First-principles data

According to HSE06, AgTaWMo [Cmm2] has a volume per atom of 16.5 Å³/atom.

According to PBEsol, tetragonal BaMgRh$_2$N$_2$ [P4/mmm] has a volume per atom of 17.7 Å³/atom.

According to r2SCAN, tetragonal Cu$_2$ZnSnSe$_4$ [I$\bar{4}$2m] (ε_[110] = -2.4%, uniaxial) has a volume per atom of 22.9 Å³/atom. Experimentally, unstrained Cu2ZnSnSe4 (I-42m) has a volume of 22.93 Å³/atom (diffraction).

At the rev-vdW-DF2 level, tetragonal SrRhSn [P4/nmm] shows a volume per atom of 26.3 Å³/atom.

At the LDA level, monoclinic Ca$_2$O$_2$BrCl [C2/m] shows a volume per atom of 19.0 Å³/atom.

At the r2SCAN level, tetragonal RbKH$_2$Cl$_4$ [I422] shows a volume per atom of 25.0 Å³/atom.

According to r2SCAN+rVV10, LaIr2GeSi [I4mm] has a volume per atom of 18.0 Å³/atom.

According to PBEsol, monoclinic PtAl$_6$ [C2/m] has a volume per atom of 15.5 Å³/atom.

At the PBEsol level, Ca2HfTiSb4 [P2/m] shows a volume per atom of 26.1 Å³/atom.

According to r2SCAN, trigonal Pb$_6$S$_5$Se [P$\bar{3}$m1] has a volume per atom of 27.1 Å³/atom.

At the LDA level, Al2 Ga1 In1 N3 Sb1 [Pm] shows a volume per atom of 16.4 Å³/atom.

At the PBEsol level, tetragonal AgCuCdSiTe$_4$ [I$\bar{4}$] shows a volume per atom of 28.8 Å³/atom.

According to HSE06, HfTiRu2 [Fm-3m] has a volume per atom of 15.6 Å³/atom.

At the PBEsol level, Cd4Se3Te [R-3m] shows a volume per atom of 23.4 Å³/atom.

According to PBEsol, orthorhombic Ta$_2$O$_5$ [Cmmm] has a volume per atom of 13.8 Å³/atom. Experimentally, Ta2O5 (Pmmm) has a volume of 12.73 Å³/atom (diffraction).

According to HSE06, tetragonal VRuGa [I4mm] has a volume per atom of 13.4 Å³/atom.